Calculated properties

[r2SCAN+rVV10] MoZnF6 in C2/m: lattice constant a = 5.058 Å, lattice constant b = 8.110 Å, lattice constant c = 5.058 Å, density = 4.515 g/cm³, mean distance to the nearest neighbour = 1.965 Å, β of the conventional cell = 102.6 °
[DFT-r2SCAN] K4ZnAsP in R3m, Ba substituting for K (next to 3 As, 6 K and 1 P), 1 in 16: lattice constant a = 5.691 Å, lattice constant c = 26.43 Å, mean distance from the doped site to its 10 nearest neighbours = 3.729 Å, change in volume per atom = 0.029 %
[DFT-r2SCAN] Y6GeTe3Se2 in C2/m, chlorine-on-tellurium substitution (Cl_Te) (site 1 of 2), site fraction 1/9: density of states within about 0.4 eV of the Fermi level = 0.399 states/eV per atom
[DFT-r2SCAN] WNb2HfC3 in R3m, zirconium-on-niobium substitution (Zr_Nb) (3-fold site), site fraction 1/14: lattice constant a = 3.160 Å, lattice constant c = 30.48 Å, mean distance from the doped site to its 3 nearest neighbours = 2.257 Å, change in volume per atom = 0.665 %
[HISS] CaBa5 in P-62m: elastic constant C33 = 23.95 GPa, elastic constant C44 = 4.38 GPa, Poisson's ratio (Hill average) = 0.268, longitudinal speed of sound in a polycrystal = 2.167 km/s, transverse speed of sound in a polycrystal = 1.220 km/s, elastic Debye temperature = 100.8 K
[r2SCAN+SOC] InMgBa4 in P4/mmm, (110) surface, 9.0 Å thick (remark: doubtful: it includes the strain energy of another functional's geometry): surface energy = 0.40 J/m²
[DFT-PBEsol] Sc2Sb in P4/nmm, (101) surface, 14.7 Å film: density of states within about 0.2 eV of the Fermi level = 1.288 states/eV per atom
[DFT-HSE06] In3Cu2Co2Sb3 in P3m1, (11-20) surface, 8.3 Å film: calculated band gap = 0.00 eV
[DFT-PBEsol] PdGaAl in I4mm, Sn substituting for Ga, 1 in 9: density of states within about 0.4 eV of the Fermi level = 0.235 states/eV per atom
[DFT-HSE06] Ni3Te2Se4 in C2/m, (010) surface, 7.3 Å thick (remark: doubtful: it includes the strain energy of another functional's geometry): surface energy = 0.51 J/m²
[DSH] BaLi4As2 in R-3m: calculated widest gap near the Fermi level = 1.500 eV, calculated gap between filled and empty levels = 1.500 eV
[DFT-PBEsol] rhombohedral LaOF in R-3m: volume = 15.5 Å³ per atom [observed: volume 15.96 Å³/atom (diffraction)]
[DFT-r2SCAN] Sn2VNb4 in R-3m, (0001) surface, 13.1 Å thick: density of states within about 0.2 eV of the Fermi level = 0.700 states/eV per atom, spin polarisation near the Fermi level = 13.50 %, largest spin moment on one atom = 1.154 μB
[rVV10] ReTe2 in P-1, 2D form, thickness of 2 layers: ionization potential = 4.70 eV
[DFT-r2SCAN] CuScCa2O6 in Fm-3m: density = 4.133 g/cm³, mean distance to the nearest neighbour = 2.033 Å, lattice constant a = 7.705 Å, mean distance from Ca to its 12 nearest neighbours = 2.726 Å
[optB88-vdW] PdCoSi4 in R-3m, (11-20) surface, 3.9 Å thick: density of states within about 0.2 eV of the Fermi level = 0.442 states/eV per atom
[DFT-r2SCAN] Sn4Ga6PdCuCa6 in P-62m: formation energy = -0.55 eV per atom
[r2SCAN+SOC] Y3PSb2 in I4/mmm, (001) surface, 8.9 Å thick (remark: doubtful: it includes the strain energy of another functional's geometry): surface energy = 0.47 J/m²
[DFT (LDA)] CaBa2S3 in Immm, (100) surface, 8.6 Å thick: ionization potential = 4.27 eV
[r2SCAN+rVV10] α-Ge3N4, lithium-on-germanium substitution (Li_Ge) (site 1 of 2), site fraction 1/12 (remark: doubtful: it includes the strain energy of another functional's geometry): substitution energy = 5.08 eV
[DFT-r2SCAN] wurtzite-stannite Cu2MgSiS4, platinum-on-copper substitution (Pt_Cu), 6.25% Pt-doped: calculated widest gap near the Fermi level = 1.782 eV, calculated gap between filled and empty levels = 0.359 eV [observed: undoped Cu2MgSiS4 (Pmn21): optical gap 3.2 eV (at an unstated temperature, by diffuse reflectance)]
[MACE-MPA-0 (machine-learned potential)] Ru9Ir in P-6m2: bulk modulus = 362 GPa
[TM] D019 Ir3Mo, indium-on-molybdenum substitution (In_Mo), site fraction 1/6 (remark: doubtful: it includes the strain energy of another functional's geometry): substitution energy = 0.99 eV
[DFT-HSE06] Nb2GaN in P63/mmc: density of states within about 0.4 eV of the Fermi level = 0.354 states/eV per atom